DFT results

r2SCAN predicts that CdHgS$_2$ in P4/mmm has a cell volume per atom of 20.8 Å³ per atom.
PBEsol predicts that NaBrF$_2$ in R$\bar{3}$m (-2.4% (0001) biaxial strain) has a cell volume per atom of 17.6 Å³ per atom.
PET-OMAD-S (machine-learned potential) gives Cu$_6$Pd$_2$BiSb in P$\bar{6}$m2 a cell volume per atom of 15.9 Å³ per atom.
rev-vdW-DF2 gives W$_2$ReSSe$_5$ in Cm (-3% (001) biaxial strain) a cell volume per atom of 19.2 Å³ per atom.
PBEsol gives CoNi$_4$Ru$_2$Ge$_4$ in P3m1 a cell volume per atom of 12.7 Å³ per atom.
r²SCAN+rVV10 gives Mg$_3$NiO$_4$ in Cmmm a cell volume per atom of 9.1 Å³ per atom.
rigid-ion Morse (force field) gives Mg2TiO4 in Imma (at 16 GPa) a cell volume per atom of 10.0 Å³ per atom.
PBEsol predicts that Pt$_2$CuAl$_4$ in I4/mmm has a cell volume per atom of 14.9 Å³ per atom.
r2SCAN predicts that MgCd$_2$Te$_3$ in C222 (C222 ordered phase, 27% dissimilar pairs) has a cell volume per atom of 31.0 Å³ per atom.
GFN1-xTB (tight binding) gives Al$_6$GaP$_4$As$_3$ in R3m a cell volume per atom of 21.7 Å³ per atom.
r²SCAN-L predicts that Mg$_2$SnO$_3$ in P2/m has a cell volume per atom of 12.2 Å³ per atom.
r²SCAN+D3(BJ) predicts that C4H9Sb7 in P21/m (remark: doubtful: the cells may differ in a second way, such as a distortion that only some of them made, so their differences needn't come from the stated change) has a cell volume per atom of 18.3 Å³ per atom.
PBEsol predicts that Ba$_4$Au$_2$BiP in Pmmm has a cell volume per atom of 31.4 Å³ per atom.
PET-OMAD-S (machine-learned potential) gives Sc$_4$BP$_2$ in I4/mmm a cell volume per atom of 18.1 Å³ per atom.
HSE06 gives CsSnPBr$_6$ in P312 a cell volume per atom of 41.1 Å³ per atom.
PET-OMat-S (machine-learned potential) gives B2 NiMn in Pm$\bar{3}$m a cell volume per atom of 12.4 Å³ per atom. Experimentally, it has a volume of 13.23 Å³/atom (diffraction).
r2SCAN gives SrIn$_4$Ge$_3$ in P4/mmm a cell volume per atom of 25.9 Å³ per atom.
PBEsol predicts that Mn$_2$Co$_3$Si in Cmmm (-3% (001) biaxial strain) has a cell volume per atom of 10.6 Å³ per atom.
PET-MAD-S 1.6 (machine-learned potential) gives Sc$_6$As$_4$TeS in C2/m a cell volume per atom of 20.8 Å³ per atom.
PBEsol predicts that Cs$_4$MgCdSn$_2$ in Cm has a cell volume per atom of 44.7 Å³ per atom.
LDA gives ZrRuCoGa in F$\bar{4}$3m a cell volume per atom of 13.9 Å³ per atom.
optPBE-vdW gives Sc2Ti3N4 in P-3m1 (+2% biaxial strain in the (0001) plane) a cell volume per atom of 11.8 Å³ per atom.
SevenNet-0 (machine-learned potential) gives In$_2$Ga$_2$PSb$_3$ in R$\bar{3}$m a cell volume per atom of 24.6 Å³ per atom.
rSCAN gives Pb3GeO5 in P-43m a cell volume per atom of 17.0 Å³ per atom. In the lab, Pb3GeO5 (P21) shows a volume of 16.69 Å³/atom (diffraction).
optPBE-vdW predicts that Pu$_2$O$_2$S (plutonium(III) oxysulfide) in P$\bar{3}$m1 (uniaxial [0001] strain of +0.8%) has a cell volume per atom of 17.5 Å³ per atom. Experiment gives unstrained Pu2O2S (P-3m1) a volume of 18.13 Å³/atom (diffraction).
LDA predicts that Zr$_2$Ti$_2$BiSb in I4mm has a cell volume per atom of 20.1 Å³ per atom.
PET-MAD-S 1.6+D3(BJ) (machine-learned potential) gives C$_{11}$H$_{15}$CuCl$_2$N$_2$O$_2$ in P1 a cell volume per atom of 9.6 Å³ per atom.
HSE06 gives NaLi$_2$Rh$_3$O$_6$ in R$\bar{3}$ a cell volume per atom of 10.1 Å³ per atom.
PBEsol predicts that Li$_2$GeO$_3$ (lithium metagermanate) in Cc has a cell volume per atom of 10.6 Å³ per atom. Experimentally, Li2GeO3 (Cmc21) has a volume of 10.66 Å³/atom (diffraction).
PBEsol gives La$_2$Pt$_8$NiPd in P6/mmm a cell volume per atom of 17.8 Å³ per atom.
HSE06 predicts that W$_2$Co$_2$NiRh in C2 (-0.8% (001) biaxial strain) has a cell volume per atom of 12.4 Å³ per atom.
TM predicts that Y$_3$InN$_2$ in P6$_3$/mmc (at 12 gigapascals) has a cell volume per atom of 17.1 Å³ per atom.